DFT (PBE) gives NbTiPb₂O₆ (P4/mmm) a volumetric mass density of 8.287 g/cm³, a mean nearest-neighbour (NN) spacing of 2.178 Å, an a of 5.685 Å, a lattice parameter c of 4.038 Å and a Nb-site bond length averaged over the 6 nearest neighbours of 2.014 Å.

DFT (PBEsol) predicts that Mo₃Hf₂N₅ (R-3m) has a volumetric mass density of 11.35 g/cm³, a mean nearest-neighbour (NN) spacing of 2.179 Å, an a of 3.187 Å, a lattice parameter c of 35.66 Å and a Mo-site bond length averaged over the 6 nearest neighbours of 2.163 Å.

DFT (PBE) predicts that ZnGeAs2 (P-4m2) has a volumetric mass density of 5.074 g/cm³, a mean nearest-neighbour (NN) spacing of 2.470 Å, an a of 4.048 Å, a lattice parameter c of 5.750 Å and a shortest Zn nearest-neighbor distance of 2.458 Å. Measurements on ZnGeAs2 (chalcopyrite, I-42d) find a density of 5.32 g/cm³.

DFT (PBE) gives VW₂Si₆ (Fmmm) a volumetric mass density of 8.038 g/cm³, a mean nearest-neighbour (NN) spacing of 2.596 Å, an a of 4.537 Å, a lattice constant b of 7.863 Å, a lattice parameter c of 13.60 Å and a V-site bond length averaged over the 10 nearest neighbours of 2.607 Å.

DFT (PBEsol) gives cesium silver antimony bromide double perovskite (Fm-3m) a volumetric mass density of 4.766 g/cm³, a mean nearest-neighbour (NN) spacing of 2.988 Å, an a of 11.08 Å and a Br-site bond length averaged over the 2 nearest neighbours of 2.769 Å. Measurements on it find a = 11.158 Å (single crystal, single-crystal X-ray diffraction).

DFT (PBEsol) predicts that La₂ScYO₆ (P2₁/c) has a volumetric mass density of 6.015 g/cm³, a mean nearest-neighbour (NN) spacing of 2.172 Å, an a of 5.737 Å, a lattice constant b of 5.920 Å, a lattice parameter c of 10.02 Å and an interaxial angle β in the conventional cell of 124.6 degrees.

DFT (PBEsol) gives LiPOS (P3m1) a volumetric mass density of 2.815 g/cm³, a mean nearest-neighbour (NN) spacing of 2.230 Å, an a of 3.204 Å, a lattice parameter c of 5.704 Å and a P-site bond length averaged over the 7 nearest neighbours of 2.275 Å.

DFT (r2SCAN) gives SnCdSSe (R3m) a volumetric mass density of 5.947 g/cm³, a mean nearest-neighbour (NN) spacing of 2.830 Å, an a of 4.086 Å, a lattice parameter c of 19.82 Å and a Cd-site bond length averaged over the 6 nearest neighbours of 2.819 Å.